| Formula | Space group | System | observed | Method | Remark | Ionization potential [eV] |
|---|---|---|---|---|---|---|
| tetragonal Cs2MoOCl5 | I4mm | (100) slab, 3.6 Å film | - | r2SCAN+D3(BJ) | - | 5.73 |
| monoclinic scandium selenide ScSe2 | C2/m | (001) slab, 10.4 Å film | - | DFT-PBEsol | - | 5.16 |
| orthorhombic InGaS2Se | Cmc2_1 | ultrathin sheet, 3 layers | - | HSEsol | doubtful: the cell may not be fully relaxed | 7.00 |
| monoclinic InAl4P2As3 | Cm | (010) slab, 6.0 Å film | - | r2SCAN+D3(BJ) | - | 5.65 |
| Mg3S2Se | Cc | (010) surface, 6.1 Å film | - | LAK | - | 6.26 |
| SrGeN2 | I-42d | (110) surface, 6.0 Å film | - | DFT (r2SCAN) | - | 3.98 |
| tetragonal Cd2SnSiP4 | I-4 | (100) slab, 14.4 Å film | - | DFT-PBEsol | - | 5.00 |
| monoclinic barium palladium oxide BaPdO3 | C2/m | (100) slab, 14.6 Å film | - | r2SCAN+rVV10 | - | 4.02 |
| rhombohedral lead metastannate | R-3 | (11-20) slab, 10.9 Å film | - | hybrid DFT (HSE06) | - | 6.93 |
| anti-K2NiF4-type K4OBr2 | - | (100) slab, 10.2 Å film | - | hybrid DFT (HSE06) | - | 3.49 |
| In2Al2NP3 | P3m1 | (11-20) surface, 7.7 Å film | - | DFT-PBEsol | - | 5.46 |
| monoclinic indium zirconium chloride In2ZrCl6 | C2/m | (001) slab, 22.9 Å film | - | DFT-PBEsol | - | 6.67 |
| LaCrF6 | Fm-3m | (001) surface, 4.2 Å film | - | HSE12s | - | 8.36 |
| SnI2O6F2 | - | sheet | - | DFT (r2SCAN) | - | 7.67 |
| GaAlB2P4 | Cm | (010) surface, 8.7 Å film | - | BEEF-vdW | - | 5.71 |
| orthorhombic HgZn3STe3 | Amm2 | (010) slab, 8.5 Å film | - | DFT (r2SCAN) | - | 5.40 |
| rhombohedral barium gold nitride Ba2AuN | R-3m | (11-20) slab, 18.0 Å film | - | DFT (r2SCAN) | - | 2.55 |
| monoclinic cesium zinc indium phosphide CsZnInP2 | C2/m | (010) slab, 8.3 Å film | - | HISS+SOC | - | 4.22 |
| K2CdSbH | P21/m | (010) surface, 4.8 Å film | - | BLYP+D3 | - | 2.28 |
| monoclinic Cd4HgS3Te2 | Cm | (010) slab, 6.5 Å film | - | r2SCAN+D4 | - | 5.69 |
| trigonal rubidium sodium rhodium chloride Rb2NaRhCl6 | P-3m1 | (10-10) slab, 18.0 Å film | - | mBEEF | - | 5.94 |
| tetragonal lanthanum silver fluoride LaAgF4 | P4/mmm | (101) slab, 6.6 Å film | - | HISS | - | 8.26 |
| tetragonal CuAl2AsSe2 | I-4m2 | (100) slab, 3.9 Å film | - | DFT-PBEsol | - | 4.94 |
| hexagonal barium monoxide | P6_3/mmc | (10-10) slab, 15.6 Å film | BaO (Fm-3m): ionisation energy = 5 eV (photoemission threshold) | vdW-DF2 | - | 3.28 |
| orthorhombic strontium orthosilicate | Fddd | (001) slab, 9.7 Å film | - | hybrid DFT (HSE06) | - | 6.75 |
| MgHg3S3Se | R3m | (11-20) surface, 10.4 Å film | - | DFT-PBEsol | - | 5.57 |
| AsP3 | - | Pb incorporated on the As sublattice (Pb_As) in a sheet, 1 in 12 | - | HSE12s | doubtful | 5.71 |
| tetragonal cesium silver bismuth chloride | I4/m | (100) slab, 15.1 Å film | Cs2AgBiCl6 (Fm-3m): ionisation energy = 6 eV (film, UPS) | DFT-PBEsol | - | 5.77 |
| orthorhombic Sr3SiCl2 | Immm | (100) slab, 12.2 Å film | - | hybrid DFT (HSE06) | - | 2.60 |
| monoclinic indium gallium telluride InGaTe3 | Cc | (010) slab, 6.4 Å film | - | HSE12s | - | 5.83 |
| SiAs2 | - | neutral Si vacancy (site 1 of 2) in a sheet, 48-atom cell | - | DFT-PBEsol | - | 4.89 |
| orthorhombic CsNa2H2F | Immm | (010) slab, 4.6 Å film | - | r2SCAN+rVV10 | - | 4.39 |